La2YSc3O9 [P-3m1] was studied in PBE, where its volumetric mass density equals 5.271 g/cm³, its mean NN distance equals 2.141 Å, its unit-cell parameter a equals 5.752 Å, its lattice parameter c equals 7.098 Å and its average distance from the Sc site to its 6 nearest neighbors equals 2.047 Å.

Within PBE, MgMn2O4 [Fddd] is found to have a volumetric mass density of 4.206 g/cm³, a mean NN distance of 1.932 Å, a unit-cell parameter a of 8.057 Å, a length of lattice vector b of 8.155 Å, a lattice parameter c of 9.526 Å and an average distance from the Mg site to its 4 nearest neighbors of 1.991 Å.

Measurements on Se (phase not stated) find a density of 4.79 g/cm³ (one of several solid forms). Within PBE+D3(BJ), Se [Pbam, orthorhombic] is found to have a volumetric mass density of 5.628 g/cm³, a mean NN distance of 2.477 Å, a unit-cell parameter a of 4.125 Å, a length of lattice vector b of 8.375 Å, a lattice parameter c of 2.698 Å and a shortest Se nearest-neighbor distance of 2.477 Å.

Within PBE, AgLu2Ge2 [P4/mbm, tetragonal] is found to have a volumetric mass density of 9.652 g/cm³, a mean NN distance of 2.723 Å, a unit-cell parameter a of 7.043 Å, a lattice parameter c of 4.184 Å and an average distance from the Lu site to its 15 nearest neighbors of 3.287 Å.

MnFe2CuGe2 [P3m1, trigonal] was studied in PBEsol, where its volumetric mass density equals 8.656 g/cm³, its mean NN distance equals 2.389 Å, its unit-cell parameter a equals 4.053 Å, its lattice parameter c equals 5.063 Å and its average distance from the Cu site to its 11 nearest neighbors equals 2.556 Å.

Measurements on KAgO (I4/mmm) find a = 9.925, c = 5.458 Å. Measurements on KAgO (tetragonal, I-4) find a density of 4.01 g/cm³ (directly measured density). Within PBE, KAgO [I4/mmm, tetragonal] is found to have a volumetric mass density of 3.904 g/cm³, a mean NN distance of 2.292 Å, a unit-cell parameter a of 9.992 Å, a lattice parameter c of 5.554 Å and an average distance from the K site to its 4 nearest neighbors of 2.762 Å.

Within rVV10, AlBSb2 [P-6m2, hexagonal] is found to have a volumetric mass density of 3.911 g/cm³, a mean NN distance of 2.431 Å, a unit-cell parameter a of 4.211 Å, a lattice parameter c of 7.779 Å and an average distance from the Sb site to its 3 nearest neighbors of 2.431 Å.

Within PBEsol, In2ScAlO6 [P4/mmm, tetragonal] is found to have a volumetric mass density of 5.797 g/cm³, a mean NN distance of 2.027 Å, a unit-cell parameter a of 3.864 Å, a lattice parameter c of 7.626 Å and an average distance from the In site to its 12 nearest neighbors of 2.721 Å.

PtZnGe2 [P-3m1] was studied in PBE, where its volumetric mass density equals 9.018 g/cm³, its mean NN distance equals 2.588 Å, its unit-cell parameter a equals 4.087 Å, its lattice parameter c equals 5.164 Å and its average distance from the Ge site to its 6 nearest neighbors equals 2.696 Å.

Mo6CoAg [Pm-3, cubic] (+0.8% (001) biaxial strain) was studied in PBEsol, where its volumetric mass density equals 10.29 g/cm³, its mean NN distance equals 2.473 Å, its minimum first-shell distance around Co equals 2.722 Å, its largest Co–ligand distance in the first coordination shell equals 2.748 Å and its out-of-plane strain ε_⊥ for the (001) orientation equals -0.480 %.

ordered Al1.5Ga0.5S3 [R3, rhombohedral] was studied in PBE, where its volumetric mass density equals 3.194 g/cm³, its mean NN distance equals 2.396 Å, its unit-cell parameter a equals 6.110 Å, its lattice parameter c equals 16.55 Å and its average distance from the S site to its 4 nearest neighbors equals 2.446 Å.

Within PBEsol, NaGaTe2 [P4/mmm, tetragonal] is found to have a volumetric mass density of 5.606 g/cm³, a mean NN distance of 3.122 Å, a unit-cell parameter a of 5.745 Å, a lattice parameter c of 3.122 Å and an average distance from the Na site to its 6 nearest neighbors of 3.220 Å.

As measured, SrCd2Sb2 (P-3m1) has a = 4.709, c = 7.822 Å (diffraction). Within PBE, SrCd2Sb2 [P-3m1, trigonal] is found to have a volumetric mass density of 5.876 g/cm³, a mean NN distance of 3.015 Å, a unit-cell parameter a of 4.794 Å, a lattice parameter c of 7.893 Å and an average distance from the Sr site to its 6 nearest neighbors of 3.400 Å.

ordered Sn0.5Si0.5O2 [P-3m1, trigonal] was studied in PBE, where its volumetric mass density equals 2.611 g/cm³, its mean NN distance equals 1.742 Å, its unit-cell parameter a equals 5.582 Å, its lattice parameter c equals 9.937 Å and its average distance from the Sn site to its 4 nearest neighbors equals 1.889 Å.

Within PBE, CrTiS4 [Cmmm, orthorhombic] is found to have a volumetric mass density of 3.390 g/cm³, a mean NN distance of 2.343 Å, a unit-cell parameter a of 8.040 Å, a length of lattice vector b of 8.085 Å, a lattice parameter c of 3.437 Å and an average distance from the Ti site to its 6 nearest neighbors of 2.411 Å.

Within PBE+D3(BJ), BiSc3SeTe5 [Cm, monoclinic] is found to have a volumetric mass density of 6.206 g/cm³, a mean NN distance of 2.813 Å, a unit-cell parameter a of 14.46 Å, a length of lattice vector b of 3.919 Å, a lattice parameter c of 10.06 Å and a ∠(a, c) of the conventional cell of 95.73 deg.

Ta5NbC6 [Cmmm, orthorhombic] was studied in PBE, where its volumetric mass density equals 13.20 g/cm³, its mean NN distance equals 2.226 Å, its unit-cell parameter a equals 4.478 Å, its length of lattice vector b equals 13.42 Å, its lattice parameter c equals 4.480 Å and its average distance from the Nb site to its 6 nearest neighbors equals 2.247 Å.

TiPtSi [F222] was studied in PBE, where its volumetric mass density equals 9.799 g/cm³, its mean NN distance equals 2.614 Å, its unit-cell parameter a equals 4.885 Å, its length of lattice vector b equals 8.521 Å, its lattice parameter c equals 8.827 Å and its average distance from the Pt site to its 10 nearest neighbors equals 2.753 Å.

Within PBE, HfZrSiO6 [P3m1] is found to have a volumetric mass density of 7.165 g/cm³, a mean NN distance of 2.008 Å, a unit-cell parameter a of 3.586 Å, a lattice parameter c of 8.193 Å and an average distance from the Si site to its 8 nearest neighbors of 2.040 Å.

Cd5SSe4 [R-3m] was studied in PBEsol, where its volumetric mass density equals 6.905 g/cm³, its mean NN distance equals 2.788 Å, its unit-cell parameter a equals 3.952 Å, its lattice parameter c equals 48.55 Å and its average distance from the Cd site to its 6 nearest neighbors equals 2.797 Å.

Nb2CN [Imma] was studied in PBE, where its volumetric mass density equals 7.942 g/cm³, its mean NN distance equals 2.195 Å, its unit-cell parameter a equals 6.308 Å, its length of lattice vector b equals 8.915 Å and its lattice parameter c equals 6.301 Å.

TaCrC2 [R-3m, rhombohedral] was studied in PBEsol, where its volumetric mass density equals 10.92 g/cm³, its mean NN distance equals 2.116 Å, its unit-cell parameter a equals 3.075 Å, its lattice parameter c equals 14.32 Å and its average distance from the Cr site to its 6 nearest neighbors equals 2.091 Å.

Within PBE, GaAl2As3 [Cmcm] is found to have a volumetric mass density of 4.206 g/cm³, a mean NN distance of 2.470 Å, a unit-cell parameter a of 4.298 Å, a length of lattice vector b of 22.18 Å, a lattice parameter c of 5.774 Å and a mean radius of the first coordination shell around the arsenic site of 2.548 Å.

ordered ZnTe0.75S0.25 [P-43m, cubic] (-1.6% (001) biaxial strain) was studied in PBEsol, where its volumetric mass density equals 5.567 g/cm³, its mean NN distance equals 2.459 Å, its minimum first-shell distance around Te equals 2.598 Å, its largest Te–ligand distance in the first coordination shell equals 2.602 Å and its out-of-plane strain ε_⊥ for the (001) orientation equals 1.780 %.